Q: What does rVV10 give for AsF3 (Pna21) (at 3 GPa) (remark: without LO-TO splitting)?
A: The ω_max(Γ) is 642 cm⁻¹.

Task: estimate the r²SCAN result for BaSrCu2 (P4/mmm, No. 123).
Answer: electrical resistivity at 300 K 37.9 μΩ cm

Q: What does HISS give for Ag2AlAsS4 (P1)?
A: The elastic Debye temperature θD is 208.5 K.

Q: What does BEEF-vdW give for BaHOAt (C2/m, No. 12)?
A: The ω_max(Γ) of the simulation cell is 3728 cm⁻¹.

Task: estimate the r²SCAN result for Ac4N2TeSeI2 (Cm, No. 8).
Answer: orientationally averaged electronic relative permittivity εr,∞ 5.599 and direction-averaged n(0) 2.366

Task: estimate the GGA-PBEsol result for K2AlH5 (P4/mmm, No. 123).
Answer: volume 15.0 Å³ per atom

Task: estimate the PET-OMat-S+D3(BJ) (machine-learned potential) result for C2H3AgClN (P2_1/m, No. 11) (at 4.5 GPa).
Answer: volume 11.0 Å³ per atom

Q: What does rVV10 give for 2H-WTe2?
A: The frequency of the lowest Γ-point optical mode (negative values denote imaginary frequencies) is 20.94 cm⁻¹.

Q: What does GGA-PBEsol give for LaZnAl (Imm2) (+2% biaxial strain in the (001) plane, other dimensions held)?
A: The frequency of the lowest Γ-point optical mode (negative values denote imaginary frequencies) is 68.94 cm⁻¹.

Task: estimate the r²SCAN result for Mg3Ta2NbN6 (C2/m).
Answer: volume 10.4 Å³ per atom

Q: What does GAM give for LaSnO (P4/nmm)?
A: The volume is 24.3 Å³ per atom.

Q: What does SevenNet-l3i5 (machine-learned potential) give for TaGeSi (F222)?
A: The volume is 15.7 Å³ per atom.

Q: What does r²SCAN give for PbSn2Se3 (Immm, No. 71)?
A: The calculated bandgap energy is 0.00 eV.

Q: What does r²SCAN give for PdTe3Se2 (P2/m)?
A: The electronic density of states near the Fermi level (within about 0.4 eV) is 0.373 states/eV per atom and the ω_max(Γ) of the simulation cell is 199.4 cm⁻¹.

Q: What does LDA give for W3GeO8 (Immm, No. 71) (remark: doubtful: it includes the strain energy of another functional's geometry)?
A: The excess enthalpy over a mechanical mixture of P42/mnm GeO2 and P42/mnm WO2 is 90.94 meV per atom.

Task: estimate the HSE result for Cr2Ru (Fd-3m, No. 227).
Answer: enthalpy of formation 0.76 eV atom⁻¹

Q: What does GGA-PBEsol give for PbB2ZrS3O3 (P1, No. 1)?
A: The εs is 19.5.

Q: What does HSE give for TiMnAl2 (P4/mmm, No. 123)?
A: The calculated bandgap energy is 0.00 eV.

Task: estimate the HSE result for HfZrO4 (I-4m2, No. 119) (+1.5% biaxial strain in the (001) plane, other dimensions held).
Answer: calculated minimum vertical band gap 5.793 eV

Task: estimate the GGA-PBEsol result for Sr2AuAg (P4/mmm, No. 123).
Answer: enthalpy of formation -0.46 eV atom⁻¹

Task: estimate the GGA-PBEsol result for InZn (Fd-3m, No. 227).
Answer: volume 20.6 Å³ per atom

Task: estimate the HSE result for MgScTi2N (P4/mmm, No. 123).
Answer: frequency of the lowest Γ-point optical mode (negative values denote imaginary frequencies) 234.9 cm⁻¹

Task: estimate the PET-OMat-S (machine-learned potential) result for Sn4S6SeTe (R3m, No. 160).
Answer: bulk elastic modulus 35 GPa

Q: What does r²SCAN give for CuCrSe2 (R3m, No. 160)?
A: The maximum site-projected spin moment is 3.075 μB.

Q: What does r²SCAN+D3(BJ) give for Li2TaNbO6 (P1)?
A: The εs is 14.3.

Task: estimate the AM05 result for Ti2GaB3 (Imm2, No. 44).
Answer: electronic density of states near the Fermi level (within about 0.4 eV) 0.184 states/eV per atom

Q: What does PET-OMAD-S+D3(BJ) (machine-learned potential) give for MgY2HfO6 (R-3, No. 148)?
A: The frequency of the lowest Γ-point optical mode (negative values denote imaginary frequencies) is 121.7 cm⁻¹, the average lattice thermal conductivity at room temperature is 2.939 W/mK, the lattice thermal conductivity κ⊥ (normal to c) at room temperature is 3.541 W/mK, the κL along the c axis at room temperature is 1.736 W/mK and the mean phonon thermal conductivity κph at room temperature, excluding phonon-isotope scattering is 2.944 W/mK.

Q: What does GGA-PBEsol give for BeAg2SnTe3Se (P1)?
A: The frequency of the lowest Γ-point optical mode (negative values denote imaginary frequencies) is 30.48 cm⁻¹.

Experimentally, unstrained Mg2PN3 (Cmc21) has a volume of 10.87 Å³/atom (diffraction).
Q: What does r²SCAN give for wurtzite-derived Mg2PN3 (+2% biaxial strain in the (100) plane)?
A: The volume is 11.1 Å³ per atom.

Task: estimate the optPBE-vdW result for PbB2SnO6 (R-3, No. 148) (+2% uniaxial strain along [0001]).
Answer: E_strain 0.941 meV per atom and stress along the uniaxial loading direction (positive for tension) 1.421 GPa

Q: What does HSE give for YInO3 (Pnma, No. 62) (+3% biaxial strain in the (001) plane, other dimensions held)?
A: The calculated minimum vertical band gap is 3.859 eV, the E_strain is 25.89 meV per atom and the avg. in-plane stress (+ = tension) is 9.986 GPa.

Task: estimate the HSE result for CsAgAsCl6 (C2).
Answer: enthalpy of formation -0.88 eV atom⁻¹